Experiment gives SrFeO3 (Pm-3m) an ordered moment of 2.7 μB (perovskite, for Fe, 77 K, helical spin structure). We ran r2SCAN meta-GGA on cubic perovskite SrFeO3 (space group Pm-3m) and found that its mean density of states in a window of roughly ±0.4 eV centred on EF is 0.169 states/eV per atom, its spin polarization near EF is 13.24 % and its largest on-site spin moment is 3.370 μB.
We ran GFN1-xTB (tight binding) on CSi5 (space group No. 156) and found that its mean density of states in a window of roughly ±0.4 eV centred on EF is 0.087 states/eV per atom.
We ran DFT (PBEsol) on Sr2TiFeO6 (space group No. 225) and found that its mean density of states in a window of roughly ±0.4 eV centred on EF is 0.297 states/eV per atom, its spin polarization near EF is -92.73 % and its largest on-site spin moment is 1.527 μB.
We ran DFT (PBEsol) on the neutral H interstitial in In2NP (space group No. 160) (28-atom simulation cell) and found that its mean density of states in a window of roughly ±0.4 eV centred on EF is 0.114 states/eV per atom.
When a Bi atom occupying a Ti lattice site in a sheet of TiSe2 (25% Bi doping) is calculated with optB88-vdW (remark: doubtful), the mean density of states in a window of roughly ±0.4 eV centred on EF is 0.366 states/eV per atom.
When a neutral Hf-on-Nb antisite in HfNbS4 (space group P-3m1) (24-atom cell) is calculated with PBE+D3(BJ), the mean density of states in a window of roughly ±0.4 eV centred on EF is 0.291 states/eV per atom.
We ran WC on a Hg atom occupying an Ag lattice site in AgInSe2 (space group No. 129) (1 out of 8) and found that its mean density of states in a window of roughly ±0.4 eV centred on EF is 0.292 states/eV per atom.
When rock-salt SnP is calculated with DFT (PBEsol) (remark: doubtful), the mean density of states in a window of roughly ±0.4 eV centred on EF is 0.326 states/eV per atom.
When Pt3TeSSe4 (space group No. 8) is calculated with SCAN (remark: doubtful), the mean density of states in a window of roughly ±0.4 eV centred on EF is 0.203 states/eV per atom.
We ran BLYP on FeNiPt2 (space group No. 123) and found that its mean density of states in a window of roughly ±0.4 eV centred on EF is 0.940 states/eV per atom, its spin polarization near EF is -53.51 % and its largest on-site spin moment is 3.066 μB.
When a neutral Bi vacancy defect in In2Bi (space group No. 194) (36-atom simulation cell) is calculated with DFT (PBE), the mean density of states in a window of roughly ±0.4 eV centred on EF is 0.459 states/eV per atom.
When RuNbO4 (space group No. 65) is calculated with PW91, the mean density of states in a window of roughly ±0.4 eV centred on EF is 0.642 states/eV per atom.
When PtNiSi2 (space group No. 31) (with -3.6% equibiaxial strain parallel to (010) in the ordered crystal's frame) is calculated with DFT (PBE), the mean density of states in a window of roughly ±0.4 eV centred on EF is 0.289 states/eV per atom.
In experiments on FeRh (Pm-3m), the ordered moment is 3 μB (CsCl structure, for Fe, neutron scattering). We ran MS2 on CsCl-type FeRh and found that its mean density of states in a window of roughly ±0.4 eV centred on EF is 0.745 states/eV per atom, its spin polarization near EF is -69.44 % and its largest on-site spin moment is 3.234 μB.
We ran DFT-LDA on CdZnO2 (space group No. 123) (remark: doubtful) and found that its mean density of states in a window of roughly ±0.4 eV centred on EF is 0.045 states/eV per atom.
We ran DFT (PBE) on TiTaAl6 (space group No. 65) (biaxially strained by +1.5% in the (001) plane (tetragonal {110})) and found that its mean density of states in a window of roughly ±0.4 eV centred on EF is 0.306 states/eV per atom.
We ran DFT (PBE) on a neutral Ti vacancy in TiB (space group Pnma) (32-atom cell) and found that its mean density of states in a window of roughly ±0.4 eV centred on EF is 0.594 states/eV per atom.
When CoIrGa6 (space group Pmn21) is calculated with SCAN, the mean density of states in a window of roughly ±0.4 eV centred on EF is 0.301 states/eV per atom and the mixing enthalpy with respect to P42/mnm IrGa3 and P42/mnm CoGa3 is -8.175 meV atom⁻¹.
We ran DFT-LDA on NbSnS4 (space group No. 164) and found that its mean density of states in a window of roughly ±0.4 eV centred on EF is 0.302 states/eV per atom.
When BaSrTiNbO6 (space group No. 47) is calculated with DFT-LDA, the mean density of states in a window of roughly ±0.4 eV centred on EF is 0.216 states/eV per atom.
We ran DFT-LDA on a Ga atom occupying a Sn lattice site (site 2 of 4) in SnSTe (space group No. 156) (25% Ga doping) and found that its mean density of states in a window of roughly ±0.4 eV centred on EF is 0.389 states/eV per atom.
We ran DFT (PBE) on a Sn atom occupying an In lattice site (next to 6 Sb) in InSb (space group No. 63) (1 out of 12) and found that its mean density of states in a window of roughly ±0.4 eV centred on EF is 0.417 states/eV per atom.
We ran DFT (PBEsol) on a Se atom occupying a S lattice site (5-fold site) in covellite CuS (space group No. 194) (1 out of 18) and found that its mean density of states in a window of roughly ±0.4 eV centred on EF is 0.307 states/eV per atom.
We ran DFT (PBEsol) on a neutral vanadium vacancy defect in rutile VO2 (24-atom simulation cell) and found that its mean density of states in a window of roughly ±0.4 eV centred on EF is 0.329 states/eV per atom, its spin polarization near EF is 51.94 %, its total spin magnetic moment of the cell is 2.92 μB and its largest on-site spin moment is 0.809 μB.